Formula, Space group, Case, Theory, Remark, Ionization potential [eV], expt.
(112̄0) trigonal Cd₃SSeTe surface, "P3m1, no. 156", thickness t = 8.7 Å, GGA-PBEsol, -, 5.58, -
rhombohedral bismuth telluride, "R3̄m, no. 166", "2D form, 2-layer", vdW-DF-C09, -, 5.01, Bi2Te3 (R-3m): ionisation energy 5.3 eV (photoemission threshold)
(010) beta-NaFeO2-type zinc germanium nitride surface, -, thickness t = 9.7 Å, GGA-PBEsol, -, 6.04, -
(100) alpha-cesium bifluoride surface, "I4/mcm, no. 140", thickness t = 12.2 Å, r²SCAN, -, 7.96, -
(101̄0) wurtzite aluminum antimonide surface, -, thickness t = 7.5 Å, AM05, -, 4.74, AlSb (F-43m): ionisation energy 5.2 eV
InGaSe2, -, "Cd substituting for In in a sheet, 1 in 9", r²SCAN, doubtful, 6.19, -
germanium dioxide, -, "slab model of the (001) surface, thickness: approx. 11 Å", PBE+D3(BJ), -, 8.12, -
zinc-blende ZnS, F-43m, "(110) surface, 7.6 Å film", HSE, -, 6.77, "ionisation energy 7.5 eV ((110) face, photoemission)"
(100) orthorhombic TiWO₅ surface, "Pmn2₁, no. 31", thickness t = 7.6 Å, r²SCAN, -, 7.32, -
(101) tetragonal Sr-122 surface, "I4/mmm, no. 139", thickness t = 3.8 Å, r²SCAN, doubtful, 4.56, -
Pt2SSe3, Pm, "sheet, 1 layer", rev-vdW-DF2, doubtful, 6.16, -
(110) B3 zinc oxide surface, -, thickness t = 6.4 Å, PBE0@PBE, -, 7.84, ZnO (P63mc): ionisation energy 7.82 eV (photothreshold)
gamma-GaSe, R3m, "sheet, 3 layers", PBE+D3(BJ), -, 5.27, GaSe (phase not stated): ionisation energy 5.4 eV
(010) monoclinic GaAl₃PAs₃ surface, "Cm, no. 8", thickness t = 8.0 Å, GGA-PBE, -, 5.35, -
ScAlN2, P3m1, "(11-20) surface, 10.0 Å film", GGA-PBE, -, 4.26, -
Hg3Zn2SeTe4, R3m, "(11-20) surface, 8.8 Å film", r2SCAN+D4, -, 5.29, -